We ran r2SCAN+D4 on a two-dimensional (2D) nanosheet of gray arsenic (4 layers) and found that its calculated band gap is 0.00 eV. In the lab, bulk As (grey amorphous) shows a band gap of 1.2 eV (300 K). We ran HSE06 on the (100) surface plane of plutonium oxybromide in P4/nmm (4.0 Å film) and found that its calculated band gap is 2.71 eV. We ran LDA on the (010) surface plane of Ti₃Cu₂Al₄ in C2/m (8.5 Å film) and found that its calculated band gap is 0.00 eV. When the (010) surface of Cu2V2O7 in Fdd2 (15.2 Å film) is calculated with PBEsol (remark: not the ground state), the calculated band gap is 0.00 eV. As measured, bulk Cu2V2O7 (Fdd2) has a band gap of 2.13 eV (powder, diffuse reflectance). When the (100) surface plane of Nb₈Au in I4/mmm (14.5 Å film) is calculated with HSE06, the calculated band gap is 0.00 eV. We ran HSE06 on the (110) surface plane of Mn₃Pt₂Ni₅ in Pmmm (4.2 Å film) and found that its calculated band gap is 0.00 eV. When Sr₅Nb₄O₁₅ in P3̄m1 is calculated with r2SCANh, the calculated band gap is 3.98 eV. Experiment gives Sr5Nb4O15 (P-3c1) a band gap of 4.04 eV (powder, diffuse reflectance onset). When Pd3Te4 in R-3m is calculated with LDA, the calculated band gap is 0.00 eV. Measurements on Pd1.5Te2 (alloy) find a band gap of 0 eV (a metal, no gap). We ran v2-sregTM on a sheet of ZnIn2S4 in R3m (1 layer) and found that its calculated band gap is 0.00 eV. As measured, ZnIn2S4 (hexagonal layered, P63mc) has an optical gap of 2.98 eV (few layers, 2 layers, optical absorption). When WIrRh in P2₁/m is calculated with HISS, the calculated band gap is 0.00 eV. We ran r2SCAN on the (010) surface plane of CaMgAuIn in Cmc2₁ (5.2 Å film) and found that its calculated band gap is 0.00 eV. We ran SOGGA on the (001) surface plane of NiBi₂O₆ in P4₂/mnm (19.5 Å film) and found that its calculated band gap is 0.00 eV. When Cs₂NaFeH₆ in P3̄m1 is calculated with r2SCAN (remark: doubtful: the cell's symmetry or starting geometry may have kept it from a lower structure), the calculated band gap is 0.00 eV. When BaPbHfZrO₆ in Cm is calculated with HSE06, the calculated band gap is 4.86 eV. When the (112̄0) surface plane of ThCd₂ in P6/mmm (10.0 Å film) is calculated with r2SCAN+D3(BJ)-ATM, the calculated band gap is 0.00 eV. When the (100) surface plane of aluminium oxide in Cmc2₁ (9.7 Å film) is calculated with PBEsol, the calculated band gap is 2.36 eV. Experimentally, bulk Al2O3 (α, R-3c) has a band gap of 8.8 eV (300 K).